| Compound | Space group | System | Theory | Remark | Result | experiment |
|---|---|---|---|---|---|---|
| LuSH | P63/mmc | - | r2SCAN meta-GGA | - | average volume per atom 14.1 Å3/atom | - |
| hexagonal LaZn2Ga3 | P6/mmm | - | MACE-MPA-0 (machine-learned potential) | without LO-TO splitting | highest Γ-point phonon frequency 216 cm-1 | - |
| triclinic CdInAlSe3Te | P1 | - | HSE06 hybrid DFT | - | computed lowest direct bandgap 2.132 eV | - |
| monoclinic Bi2Te2Se | C2/m | - | GFN1-xTB (tight binding) | - | average volume per atom 28.4 Å3/atom | - |
| rhombohedral Pb3Nb2O8 | R-3m | - | r2SCAN meta-GGA | - | formation energy per atom -2.10 eV per atom | - |
| trigonal Mn2Al2Ge | P-3m1 | - | DFT (PBEsol) | - | transverse wave speed cT in a polycrystalline solid 3.481 km s⁻¹; θD from the mean sound velocity 474.7 K | - |
| galena (PbS) | Fm-3m | +3% shear strain between [110] and [001] | r²SCAN+rVV10 | - | average nearest-neighbor distance ⟨dNN⟩ 2.971 angstrom; shortest Pb nearest-neighbour distance 2.971 angstrom; longest Pb–neighbour distance in the first coordination sphere 2.971 angstrom | - |
| cubic bismuth monotelluride | Fm-3m | - | DFT-LDA | - | average volume per atom 32.2 Å3/atom | volume = 33.85 Å³/atom (diffraction) |